Calculations on cubic diamond (C) with GGA-PBE (remark: without LO-TO splitting) yield a highest zone-center phonon of 1290 cm⁻¹. As measured, C (Fd-3m) has a highest zone-centre phonon of 1332 cm⁻¹ (diamond, single crystal, Raman). Calculations on alpha-W$_2$LuKO$_8$ with BLYP (remark: without LO-TO splitting) yield a highest zone-center phonon of 891 cm⁻¹. With r²SCAN+rVV10, we obtain for tiemannite (HgSe) (remark: without LO-TO splitting) a highest zone-center phonon of 121 cm⁻¹. As measured, it has a highest zone-centre phonon of 133 cm⁻¹ (90 K, Raman scattering). With GGA-PBE, we obtain for wurtzite InN (P63mc) (remark: without LO-TO splitting) a highest zone-center phonon of 540 cm⁻¹. As measured, InN (F-43m) has a highest zone-centre phonon of 457 cm⁻¹ (film, Raman scattering). Calculations on CuAs2O4 (P42/mbc) with vdW-DF2 (remark: without LO-TO splitting) yield a highest zone-center phonon of 681 cm⁻¹. Experimentally, it has a highest zone-centre phonon of 810 cm⁻¹ (micro-Raman). Calculations on calcite-type FeBO$_3$ (R$\bar{3}$c) with r2SCAN meta-GGA (remark: without LO-TO splitting) yield a highest zone-center phonon of 1216 cm⁻¹. Calculations on Na2IrO3 (C2/m) with r2SCAN meta-GGA (remark: without LO-TO splitting) yield a highest zone-center phonon of 577 cm⁻¹. Calculations on rhombohedral Bi$_2$Te$_3$ (R$\bar{3}$m) with revTPSS (remark: without LO-TO splitting) yield a highest zone-center phonon of 141 cm⁻¹. Experiment gives Bi2Te3 (R-3m) a highest zone-centre phonon of 134 cm⁻¹ (tetradymite, Raman spectroscopy).